Calculated properties

Eu₂GePd₂ (#43); PBE+U; enthalpy of formation -0.7 eV atom⁻¹
alpha-quartz GeO₂ (#152); DFT-LDA; enthalpy of formation -1.9 eV atom⁻¹; vs lab value: formation enthalpy -537.6 kJ/mol, or -1.857 eV/atom (hexagonal)
GeNbSi₃Ti (#5), uniaxial [100] strain of +1%; SevenNet-0 (machine-learned potential); strain energy per atom 0.653 meV atom⁻¹; applied uniaxial stress (σ > 0 for tension) 1.373 GPa
CdCoO₃ (#123), P4/mmm before relaxation; LAK; net magnetization 0.5 μ_B/atom
ilmenite-type MgGeO3 (R-3), -0.75% uniaxial strain along [11-20]; PET-MAD-S 1.6 (machine-learned potential); strain energy per atom 0.532 meV atom⁻¹; applied uniaxial stress (σ > 0 for tension) -2.315 GPa
GaBiTe4 (P2/m); optB88-vdW; average DOS within approximately ±0.4 eV of the Fermi level 0.471 states/eV per atom
LiMg2 (P-3m1), +0.75% uniaxial strain along [11-20]; r2SCAN meta-GGA; average DOS within approximately ±0.2 eV of the Fermi level 0.409 states/eV per atom
InN₂Y (#166); DFT (PBEsol) (remark: without LO-TO splitting); highest Γ-point phonon frequency 539 cm^-1
Bi₂O₆SrTi (#155); r2SCAN meta-GGA; atomic volume 16 Å^3/atom
rutile SnO2 (P42/mnm), -2% uniaxial strain along [001]; PBE0@PBE; calculated E_gap 3.6 eV; vs lab value: unstrained SnO2 (P42/mnm): band gap 3.6 eV (bulk)
Pt3TeSSe4 (Cm), at 1 GPa; r2SCAN+D3(BJ); distance from selenium to the furthest atom in its first coordination sphere 2.541 Å; volume change -2.876 %
Al₂B₃N₄P (#44), [001]–[100] shear strain: +1.12%; revTPSS; calculated lowest direct bandgap 0.943 eV
rock-salt NZr (#225); DFT (PBE); atomic volume 12 Å^3/atom; vs lab value: volume 11.99 Å³/atom (diffraction)
InBi (P4/nmm); DFT-LDA; atomic volume 29 Å^3/atom; vs lab value: volume 29.88 Å³/atom (diffraction)
Mo₃NbS₈ (#44), (010) biaxial strain, ε = +0.8%; r2SCAN+D3(BJ) (remark: doubtful); average DOS within approximately ±0.4 eV of the Fermi level 0.225 states/eV per atom
Pd4GeSi (P-6); DFT (PBEsol); lattice parameter a 6.564 Å; lattice parameter c 6.917 Å; ρ 10.16 g/cm³; mean nearest-neighbour (NN) spacing 2.478 Å; shortest Si–neighbor distance in the first coordination shell 2.427 Å; distance from silicon to the furthest atom in its first coordination sphere 2.579 Å
AgAsClIn (#24), (001) biaxial strain, ε = -1%; DFT (PBEsol); lattice parameter a 6.066 Å; lattice parameter b 6.487 Å; lattice parameter c 10.98 Å; ρ 5.118 g/cm³; mean nearest-neighbour (NN) spacing 2.561 Å; shortest Cl–neighbor distance in the first coordination shell 2.687 Å
GaGe₂S₅Sb, ultrathin sheet; RPBE; calculated E_gap 0.6 eV
CdO₆Sn₂Zn (#146); DFT (PBE) (remark: doubtful: it includes the strain energy of another functional's geometry); enthalpy of formation -1.3 eV atom⁻¹
CrMoO₆ (#38); rev-vdW-DF2; electron band mass 0.88 m0
InN₂Sc (#123); DFT (PBEsol); minimum optical phonon frequency ω_min at the Γ point (imaginary modes negative) 150.2 cm^-1
Bi₂GeSb₂Te₇ (#164); rVV10 (remark: without LO-TO splitting); highest Γ-point phonon frequency 154 cm^-1
Mg₃O₄Zn (#221), [001]–[110] shear strain: +3.6%; rigid-ion Morse (force field) (remark: without LO-TO splitting); highest Γ-point phonon frequency 657 cm^-1
L12 GeNi₃; SevenNet-0 (machine-learned potential); minimum optical phonon frequency ω_min at the Γ point (imaginary modes negative) 130.3 cm^-1
chalcopyrite AgAlS₂; DFT (PBE); atomic volume 22 Å^3/atom; vs lab value: volume 20.80 Å³/atom (diffraction)
PdB3P3 (Amm2); rSCAN; average DOS within approximately ±0.2 eV of the Fermi level 0.116 states/eV per atom
InO₃Y (#161); MACE-MPA-0 (machine-learned potential) (remark: without LO-TO splitting); highest Γ-point phonon frequency 567 cm^-1; vs lab value: InO3Y (P63cm): highest zone-centre phonon 611 cm⁻¹ (powder, 295 K, Raman)
BaO₆SrZr₂ (#38), (010) biaxial strain, ε = -3%; WC; calculated E_gap 3.0 eV
β-AlCo, uniaxial ε_[111] = +2%, ε_⊥ = 0; LDA (VWN); average DOS within approximately ±0.2 eV of the Fermi level 0.480 states/eV per atom; ⟨v_F⟩ 3.047 10⁵ m/s
C₄Nb₂TaTi (#10), uniaxial [100] strain of +4.5%; LAK; average DOS within approximately ±0.2 eV of the Fermi level 0.332 states/eV per atom
MnPS₃ (#12), (001) biaxial strain, ε = +2.4%; DFT (PBE); net magnetization 0.0 μ_B/atom
CuInPb₂ (#123); MACE-MPA-0 (machine-learned potential); atomic volume 26 Å^3/atom